Simulation summary

hexagonal AgF (silver fluoride) [P6_3/mmc], (0001)-plane biaxial strain: +2.4%, cell clamped out of plane
functional: HSE06
remark: doubtful: it relaxed to a cell whose proportions differ from the given one's by over 8%
lowest zone-centre optic mode frequency (negative when imaginary): 51.29 cm-1

rhombohedral intermetallic ZnAl [R-3m]
functional: HSE06
lowest zone-centre optic mode frequency (negative when imaginary): 72.17 cm-1

tetragonal NaH2N [P-42_1m], biaxially strained by -1.5% in the (001) plane
functional: LDA
lowest zone-centre optic mode frequency (negative when imaginary): 160.7 cm-1

2H-WSe2 [P63/mmc]
functional: rVV10
lowest zone-centre optic mode frequency (negative when imaginary): 20.92 cm-1
mean κ_lat (T = 300 K): 30.99 W/m-K
κL (⊥ c, 300 K): 45.07 W/m-K
isotopically pure lattice thermal conductivity κ_pure at 300 K, averaged over x, y and z: 33.11 W/m-K
experimental value: thermal conductivity 2.45 W/(m K) (along c, 295 K, time-domain thermoreflectance), thermal conductivity 40 W/(m K) (in the basal plane, 295 K, time-domain thermoreflectance)

CsSrCO3F [P-6m2], +0.75% biaxial strain in the (11-20) plane
functional: r²SCAN
lowest zone-centre optic mode frequency (negative when imaginary): 87.97 cm-1
one-third of the trace of the high-frequency dielectric tensor: 2.433
n∞ (orientational average): 1.560

orthorhombic YRhC2 (yttrium rhodium carbide) [Amm2], under uniaxial strain of -2% in the [010] direction
functional: HSE06
lowest zone-centre optic mode frequency (negative when imaginary): 146.1 cm-1

Ta2NbGa2 [P4/mbm]
functional: GGA-PBEsol
lowest zone-centre optic mode frequency (negative when imaginary): 76.64 cm-1

anti-ThCr2Si2-type Er2BiO2
functional: SevenNet-0 (machine-learned potential)
lowest zone-centre optic mode frequency (negative when imaginary): 44.87 cm-1

monoclinic Be2Cd2ZnHgS6 [Cm]
functional: r²SCAN
lowest zone-centre optic mode frequency (negative when imaginary): 24.99 cm-1
one-third of the trace of the high-frequency dielectric tensor: 5.785
n∞ (orientational average): 2.405

In2PAs [P3m1]
functional: HISS
lowest zone-centre optic mode frequency (negative when imaginary): 33.06 cm-1

tetragonal PbGeTe4 [I422]
functional: MACE-MPA-0 (machine-learned potential)
lowest zone-centre optic mode frequency (negative when imaginary): -98.73 cm-1

tetragonal Sr2AlNbO6 (strontium aluminum niobium oxide) [I4/m]
functional: r²SCAN
remark: doubtful
lowest zone-centre optic mode frequency (negative when imaginary): 43.63 cm-1
one-third of the trace of the high-frequency dielectric tensor: 4.237
n∞ (orientational average): 2.058